Simulation summary

Ag2Cd (I4/mmm), +1.5% biaxial strain in the (001) plane / vdW-DF-cx / V/N: 18.1 Å³/atom
selenium (P3$_{1}$21, trigonal) / LDA / V/N: 22.9 Å³/atom [measured: volume = 26.10 Å³/atom (diffraction)]
Zn$_{4}$ZrSb$_{2}$As$_{2}$ (P4/mmm, tetragonal), +3% isotropic strain within the (001) plane / PBE / V/N: 23.9 Å³/atom
Cu$_{2}$H$_{2}$OS (Pm, monoclinic), uniaxially strained by -1.6% along [010] / PET-OMat-S+D3(BJ) (machine-learned potential) (remark: doubtful: it relaxed to a cell whose proportions differ from the given one's by over 8%) / V/N: 10.7 Å³/atom
Zr$_{3}$AlN (Cmcm, orthorhombic) / revTPSS / V/N: 17.3 Å³/atom
BaSrZr2O6 (Imm2) / PBEsol / V/N: 14.2 Å³/atom
SnGe7 (Pmm2) / MACE-MPA-0 (machine-learned potential) / V/N: 24.8 Å³/atom
In4S3Te3 (Immm), at 2 GPa / PET-OMat-S (machine-learned potential) / V/N: 25.5 Å³/atom
ordered PbZr$_{0.5}$Ti$_{0.5}$O$_{3}$ (Pmm2, orthorhombic) / MACE-MPA-0 (machine-learned potential) (remark: doubtful: it relaxed to a cell whose proportions differ from the given one's by over 8%) / V/N: 14.7 Å³/atom
MoC$_{2}$ (P6$_{2}$22, hexagonal) / PBEsol / V/N: 8.6 Å³/atom
antiperovskite Sr$_{3}$PbO (Pm-3m, cubic) / PBE / V/N: 28.9 Å³/atom [measured: volume = 27.32 Å³/atom (diffraction)]
Ga$_{3}$Al$_{2}$Sb$_{3}$Bi$_{2}$ (R3m, rhombohedral), -2% isotropic strain within the (0001) plane / PET-OMat-S (machine-learned potential) / V/N: 30.5 Å³/atom
Ta3Te4 (C2/m) / PBE / V/N: 24.1 Å³/atom
ordered Zr$_{0.25}$Ti$_{0.75}$N (Pm-3m, cubic) / LDA / V/N: 9.9 Å³/atom
SnPb$_{3}$Te$_{4}$ (R3m, rhombohedral) / PBEsol / V/N: 32.9 Å³/atom
ordered W$_{0.5}$Mo$_{0.5}$S$_{1.5}$Se$_{0.5}$ (P3m1, trigonal), uniaxially strained by -1.2% along [0001] / PBE+D3(BJ) / V/N: 17.7 Å³/atom